{"formula": "RbPb2Cl5", "sg": "P21/c", "experiment": "band gap 4.83 eV (monoclinic)", "xc": "BLYP", "calculated lowest direct bandgap [eV]": 3.45}
{"formula": "Nb₂Co₄O₉", "sg": "P3̄c1", "xc": "r²SCANh", "calculated lowest direct bandgap [eV]": 2.56}
{"formula": "Sn₂BaS₅", "sg": "Pccn", "xc": "vdW-DF-cx", "calculated lowest direct bandgap [eV]": 1.56}
{"formula": "monoclinic thallium gallium selenide", "sg": "C2/c", "xc": "HSE06", "calculated lowest direct bandgap [eV]": 2.18}
{"formula": "MgCs₂Ge₃Se₈", "sg": "P2₁2₁2₁", "experiment": "band gap 2.04 eV (orthorhombic)", "xc": "SCAN", "calculated lowest direct bandgap [eV]": 1.85}
{"formula": "Zn₂GeO₄ (zinc orthogermanate)", "sg": "R3̄", "case": "based on the r2SCAN crystal structure", "experiment": "band gap 4.9 eV (300 K)", "xc": "mTASK", "calculated lowest direct bandgap [eV]": 3.99}
{"formula": "antifluorite dimagnesium plumbide", "xc": "B3LYP", "calculated lowest direct bandgap [eV]": 0.89}
{"formula": "claudetite (diarsenic trioxide)", "experiment": "band gap 4.0 eV (monoclinic)", "xc": "revPBE", "remark": "it relaxed far from the starting structure", "calculated lowest direct bandgap [eV]": 4.43}
{"formula": "Sn₂P₂Se₆ (tin hexaselenohypodiphosphate)", "sg": "P2₁/c", "case": "using the r2SCAN-rVV10 relaxed structure", "experiment": "band gap 1.73 eV (single crystal)", "xc": "QSGW with the vertex", "calculated lowest direct bandgap [eV]": 2.22}
{"formula": "wolframite-type magnesium molybdate", "sg": "P2/c", "experiment": "MgMoO4 (C2/m): optical gap 4.97 eV (the energy at which the edge's Urbach tails converge, from 100 to 500 K, by optical absorption, on a single crystal)", "xc": "r²SCAN+D4", "calculated lowest direct bandgap [eV]": 2.97}
{"formula": "fluorite thorium oxide", "case": "based on the r2SCAN crystal structure", "experiment": "band gap 5.4 eV (fluorite (cubic), single crystal, spectroscopic ellipsometry)", "xc": "HSE06", "calculated lowest direct bandgap [eV]": 6.21}
{"formula": "RbAuCl₄ (rubidium tetrachloroaurate(III))", "sg": "C2/c", "case": "using the r2SCAN-rVV10 relaxed structure", "xc": "an optimally tuned hybrid with spin-orbit coupling", "calculated lowest direct bandgap [eV]": 4.65}
{"formula": "AgTe", "sg": "Pnma", "experiment": "band gap 0.73 eV (orthorhombic)", "xc": "PBE0", "calculated lowest direct bandgap [eV]": 1.43}
{"formula": "HgBaS₂", "sg": "Pmc2₁", "xc": "HSE06+D3", "calculated lowest direct bandgap [eV]": 2.06}
{"formula": "clinopyroxene CrLiGe₂O₆", "sg": "P2₁/c", "xc": "r²SCAN0", "calculated lowest direct bandgap [eV]": 6.39}
{"formula": "orthorhombic antimony(III) selenide", "sg": "Pnma", "case": "using the r2SCAN-rVV10 relaxed structure", "experiment": "smallest direct gap 1.22 eV", "xc": "r²SCANh", "calculated lowest direct bandgap [eV]": 1.53}
{"formula": "montebrasite (LiAlPO₅H)", "xc": "revPBE+D3", "calculated lowest direct bandgap [eV]": 6.14}
{"formula": "spinel trisilicon tetranitride", "case": "based on the r2SCAN crystal structure", "experiment": "band gap 4.8 eV (c (cubic))", "xc": "CAM-B3LYP", "calculated lowest direct bandgap [eV]": 8.08}
{"formula": "cubic dysprosium(III) oxide", "experiment": "band gap 4.8 eV", "xc": "B3LYP", "remark": "4f levels left out", "calculated lowest direct bandgap [eV]": 5.80}
{"formula": "La4Cu6MnS10", "sg": "P-1", "xc": "BEEF-vdW", "calculated lowest direct bandgap [eV]": 1.47}
{"formula": "SbSBr (antimony sulfide bromide)", "sg": "Pnma", "experiment": "band gap 2.22 eV", "xc": "r²SCAN+D3", "calculated lowest direct bandgap [eV]": 2.14}
{"formula": "pyrite-type ruthenium disulphide", "sg": "Pa3̄", "experiment": "smallest direct gap 1.85 eV", "xc": "HSE06+D3", "calculated lowest direct bandgap [eV]": 2.37}
{"formula": "ZnSeO₃ (zinc selenite)", "sg": "Pbca", "xc": "optB88-vdW", "calculated lowest direct bandgap [eV]": 4.04}
{"formula": "lakargiite (calcium zirconium oxide)", "xc": "r2SCAN", "calculated lowest direct bandgap [eV]": 4.58}